Calculated properties

* A15 Nb3Ir: PBE+D3 ΔE_f -0.43 eV per atom
* cubic Laves phase HfCo2: r²SCAN ΔE_f -0.28 eV per atom [expt.: formation enthalpy -118.2 kJ/mol, or -0.4084 eV/atom (298 K, direct synthesis calorimetry)]
* olivine Tm2ZnS4: SCAN ΔE_f -1.95 eV per atom
* chalcostibite CuSbS2: r2SCAN, corrected for spin-orbit coupling ΔE_f -0.31 eV per atom [expt.: formation enthalpy -126.9 kJ/mol (powder, 298 K, EMF with a Cu+ solid electrolyte)]
* full-Heusler Co2FeSi: rVV10 ΔE_f -0.29 eV per atom [expt.: formation enthalpy -154 kJ/mol (powder, 298 K, high-temperature direct synthesis calorimetry)]
* CdI2-type ZrSe2: HSE ΔE_f -1.56 eV per atom
* monoclinic sodium barium copper sulfide (NaBa2Cu3S5) [C2/m]: GGA-PBE ΔE_f -1.02 eV per atom
* heazlewoodite (Ni3S2): r2SCAN+D4 ΔE_f -0.46 eV per atom [expt.: formation enthalpy -47.7 kcal/mol (298 K)]
* orthorhombic sodium iron oxide (NaFeO2) [Pna2_1]: HSE06+D3 ΔE_f -1.82 eV per atom [expt.: formation enthalpy -698.3 kJ/mol (orthorhombic, 298 K)]
* ThCr2Si2-type BaPd2As2 [I4/mmm]: HSE ΔE_f -0.86 eV per atom
* monoclinic cobalt phosphide (CoP2) [P2_1/c]: HSE ΔE_f -0.45 eV per atom
* claudetite I (As2O3): rev-vdW-DF2 ΔE_f -1.27 eV per atom [expt.: formation enthalpy -653 kJ/mol (monoclinic, 298 K)]
* spinel ZnCo2O4: optB88-vdW ΔE_f -1.47 eV per atom
* tetragonal HoAu2 intermetallic [I4/mmm]: OFR2 ΔE_f -0.92 eV per atom
* monoclinic Na2Zn3(SeO3)4 [C2/c]: B3LYP ΔE_f -1.28 eV per atom
* CdSc2S4 thiospinel: rev-vdW-DF2 ΔE_f -1.66 eV per atom
* tetragonal ZrAu2 intermetallic [I4/mmm]: vdW-DF2 ΔE_f -0.56 eV per atom
* cubic CeIn3 intermetallic [Pm-3m]: AM05 ΔE_f -0.43 eV per atom [expt.: formation enthalpy -47.88 kcal/mol (AuCu3 type, 298 K, DTA)]
* monoclinic LaVO4: HSEsol ΔE_f -3.19 eV per atom
* CsCl-type LaAg [Pm-3m]: LAK ΔE_f -0.17 eV per atom
* alpha-Cs3Sb2Cl9 [P321]: r2SCAN0 ΔE_f -1.63 eV per atom
* orthorhombic CsSCN [Pnma]: MS2 ΔE_f -0.47 eV per atom [expt.: formation enthalpy -50 kcal/mol (298 K, thiocyanate)]
* monoclinic Na2In2GeS6 [Cc]: RPBE ΔE_f -0.74 eV per atom
* TmAu2 [I4/mmm]: BEEF-vdW, with its ensemble's spread ΔE_f -0.86 eV per atom